DFT results

When ScRh3C in Pm-3m, no. 221 is calculated with DFT-r2SCAN, the unit-cell edge length a is 4.069 Å. In the lab, ScRh3C (Pm-3m) shows a = 4.017 Å (filled Cu3Au type, slightly carbon-deficient ScRh3C1-x, in equilibrium with Rh and C).
We ran DFT-r2SCAN on AlB2-type TaB2 in P6/mmm, no. 191 and found that its unit-cell edge length a is 3.0903 Å and its lattice constant c is 3.3039 Å. Experiment gives TaB2 (P6/mmm) a = 3.097, c = 3.225 Å (diffraction).